{"compound": "L12 titanium trialuminide", "space_group": "Pm-3m", "method": "optB88-vdW", "formation enthalpy [eV/atom]": -0.4, "experiment": "TiAl3 (I4/mmm): formation enthalpy -0.3827 eV/atom (298 K, direct reaction calorimetry)"}